Calculated properties

L21 Co₂NbGa
functional: r2SCAN
atomic volume: 13.0 A^3/atom
observed: volume = 13.17 Å³/atom (diffraction)

strontium nickel nitride SrNiN (Pnma)
functional: r2SCAN
atomic volume: 17.4 A^3/atom

manganese iron germanide Mn₂FeGe₃ (Cmmm)
functional: r2SCAN
atomic volume: 14.9 A^3/atom

scandium aluminum oxide Sc₃AlO₆ (Ia3̄)
functional: r2SCAN
atomic volume: 11.1 A^3/atom